First-principles data

- Rb3TaTe4 (I-43m): DFT-PBEsol mean atomic volume 41.4 Å3/atom
- Sn₂Ge₁₃Si (No. 156): PET-OMat-S (machine-learned potential) mean atomic volume 25.2 Å3/atom
- LiNbIrAl (No. 216): PET-OMat-S+D3(BJ) (machine-learned potential) mean atomic volume 14.2 Å3/atom
- Lu₂TiNbO₇ (No. 63): DFT (r2SCAN) mean atomic volume 12.1 Å3/atom
- cubic perovskite SrFeO₃ (No. 221), ε_biax = +1% in the (001) plane: DFT (r2SCAN) mean atomic volume 11.4 Å3/atom
- Co₆SiGe₃ (No. 8), uniaxially strained by -2.4% along [001]: DFT-PBEsol mean atomic volume 12.0 Å3/atom
- EuPdRuGe2 (I-4m2): DFT-PBEsol mean atomic volume 18.0 Å3/atom
- Ti₂Mo₂N₃ (No. 139): SOGGA mean atomic volume 10.4 Å3/atom
- Fe₈Co₄SiGe₃ (No. 215): DFT-PBEsol mean atomic volume 11.0 Å3/atom
- BaHgAsF (P4/nmm), at 4.5 GPa: WC mean atomic volume 20.5 Å3/atom
- Ag2FeGeSe4 (Pmn21): hybrid DFT (HSE06) (remark: not the ground state) mean atomic volume 25.3 Å3/atom
- KSnS2 (R-3m): DFT-PBEsol mean atomic volume 24.9 Å3/atom [expt.: volume = 24.89 Å³/atom (diffraction)]
- Au₂In₄Sn (No. 107), uniaxially strained by -3.6% along [001]: PET-OMat-S (machine-learned potential) mean atomic volume 24.8 Å3/atom
- K₄Ta₃NbO₁₂ (No. 229), ε_biax = +1% in the (111) plane: MACE-MPA-0 (machine-learned potential) mean atomic volume 13.3 Å3/atom
- Fe₄Co₄PtNi (No. 38), uniaxially strained by -1.5% along [001]: DFT-PBEsol mean atomic volume 11.2 Å3/atom
- La4ScGa3O12 (P-1): DFT (r2SCAN) mean atomic volume 12.2 Å3/atom
- Sc₃RuCoAl₃Ga (No. 6), Pm chemical order, 67% hetero-pairs: DFT (r2SCAN) mean atomic volume 16.7 Å3/atom
- InAl4PSb4 (I-4), at 1 GPa: BLYP+D3 mean atomic volume 29.0 Å3/atom
- La5Pb2O12 (C2/m): r2SCAN+rVV10 mean atomic volume 16.3 Å3/atom
- Pt2Al3 (P-3m1): EAM (force field) mean atomic volume 16.4 Å3/atom
- Ba₂Al₂O₅ (No. 123): MACE-MPA-0 (machine-learned potential) mean atomic volume 13.8 Å3/atom
- Hf3TiO8 (Pmmm), at 4.5 GPa: DFT-PBEsol mean atomic volume 10.1 Å3/atom
- urea phase IV (CH₄N₂O), 2 GPa: PET-MAD-S 1.6+D3(BJ) (machine-learned potential) mean atomic volume 7.2 Å3/atom
- ScAl₃N₄ (No. 215): CHGNet 0.3.0+D3(BJ) (machine-learned potential) mean atomic volume 11.3 Å3/atom
- SiGe (No. 187): PET-MAD-S 1.6 (machine-learned potential) mean atomic volume 21.4 Å3/atom
- Al₂TiO₅ (No. 58), 20 GPa: rigid-ion Morse (force field) mean atomic volume 10.4 Å3/atom
- Sb₄SSe₅ (No. 12): PET-OMat-S (machine-learned potential) mean atomic volume 29.7 Å3/atom
- GeSi₁₃ (No. 8), uniaxially strained by +1.6% along [010]: Tersoff (force field) mean atomic volume 20.4 Å3/atom
- HfMnIr₂ (No. 225): r2SCAN+rVV10 mean atomic volume 15.7 Å3/atom
- CoPd7 (Fm-3m): hybrid DFT (HSE06) mean atomic volume 14.8 Å3/atom
- Au₂CdZn (No. 139): DFT (r2SCAN) mean atomic volume 17.4 Å3/atom
- Mn₂InTaO₆ (No. 146): DFT-PBEsol mean atomic volume 11.6 Å3/atom